First-principles data

Q: What does DFT-HSE06 give for lutetium hafnate (Lu2Hf2O7) [C2/m, No. 12]?
A: The theoretical direct band gap is 5.97 eV and the theoretical energy gap including spin-orbit interaction is 5.75 eV.

Task: estimate the DFT-r2SCAN result for Co4AlGe3 (2-1-13) [R3, No. 146].
Answer: r²SCAN ΔE_ads(O) -0.66 eV

Task: estimate the r2SCAN+rVV10 result for the (100) surface of titanium diantimonide (TiSb2) [Pnma, No. 62].
Answer: E_surf 0.9 J m-2

Task: estimate the the study of a defect (r2SCAN, along one configuration coordinate) result for barium-site sodium (NaBa) in Ba3PtZrSe2S4 [Cc, No. 9].
Answer: full width at half maximum of the defect emission at 300 K 0.42 eV and Huang–Rhys parameter S of the defect center 29.3

Q: What does DFT-r2SCAN give for the (21-30) surface of Sc2RuAl3 [P63/mmc]?
A: The work function Φ is 3.8 eV.

Task: estimate the DFT-r2SCAN result for Zn3Ge5Re4O6N10 [R3m].
Answer: average volume per atom 11 Å^3/atom

Q: What does PBE0 give for Ni6V2O9 [P-31c, No. 163]?
A: The net magnetic moment μ is 0.0 Bohr magnetons per atom.

Task: estimate the DFT-r2SCAN result for an interstitial nitrogen atom (N_i) in Ba3CaAl8 [Pmma, No. 51].
Answer: binding energy of a single interstitial N atom 1.85 eV, V(host + one N atom) − V(host) 10.9 Å3 and difference in total cell magnetic moment (with minus without one interstitial N atom) 0.00 μB

Q: What does DFT-r2SCAN give for the (100) surface of MgPtTe [F-43m]?
A: The work function Φ is 4.2 eV.

Task: estimate the DFT-r2SCAN result for Ag2BeSiO4 [Pc, No. 7].
Answer: crystallographic density D_x 5.88 g/cm³, ΔE vs. competing phases 14 meV atom⁻¹ and cohesive energy E_c 5.13 eV/atom

Q: What does r2SCAN+rVV10 give for WCd7As16 [I222, No. 23]?
A: The shear modulus of elasticity is 21 GPa and the elastic modulus is 54 GPa.

Task: estimate the DFT-r2SCAN result for CsBa3Nb4O13 [P4/mmm, No. 123].
Answer: average volume per atom 15 Å^3/atom

Task: estimate the r2SCAN+rVV10 result for GaSCl [P3m1, No. 156].
Answer: crystallographic density D_x 3.26 g/cm³, ΔE vs. competing phases -29 meV atom⁻¹ and cohesive energy E_c 3.56 eV/atom

Q: What does DFT-HSE06 give for WTeS [P63mc, No. 186]?
A: The theoretical bandgap energy is 1.2 eV.

Q: What does DFT-r2SCAN give for the (010) surface of GeSiB6 [Imma]?
A: The work function Φ is 4.3 eV.

Q: What does DFT-r2SCAN give for germanium nitride (Ge3N4) [P63/m, No. 176]?
A: The compression modulus is 126 GPa.
Measurements on Ge3N4 (Fd-3m) find a bulk modulus of 322 GPa (laser ultrasonics).

Q: What does DFT-r2SCAN give for MnFeSi2 (102) [P21, No. 4]?
A: The work function Φ is 4.5 eV.

Q: What does r2SCAN+rVV10 give for the (001) surface of ZrTiSe4 [P2/m]?
A: The E_surf is 0.2 J m-2.

Task: estimate the r2SCAN+rVV10 result for CdZnTe2 (100) [Pna21, No. 33].
Answer: E_surf 0.4 J m-2

Q: What does DFT-r2SCAN give for RbAuO2 [Cmcm, No. 63]?
A: The ΔE_f is -0.9 eV/atom.

Q: What does r2SCAN+rVV10 give for Cu2CdIn2Se5 [Cm, No. 8]?
A: The crystallographic density D_x is 5.73 g/cm³, the ΔE vs. competing phases is 11 meV atom⁻¹ and the cohesive energy E_c is 3.39 eV/atom.

Task: estimate the DFT-r2SCAN result for TiGeO4 [Pmn21, No. 31].
Answer: ΔE vs. competing phases 11 meV atom⁻¹

Q: What does G0W0 with spin-orbit coupling give for 2H-tungsten sulfoselenide?
A: The theoretical bandgap energy is 1.4 eV.
Measurements on WSeS (P3m1) find an optical gap of 1.89 eV (film, 1 layer, 4 K, reflectance contrast and photoluminescence).

Task: estimate the DFT-r2SCAN result for LiY2SbO6 [P21/c, No. 14].
Answer: average volume per atom 12 Å^3/atom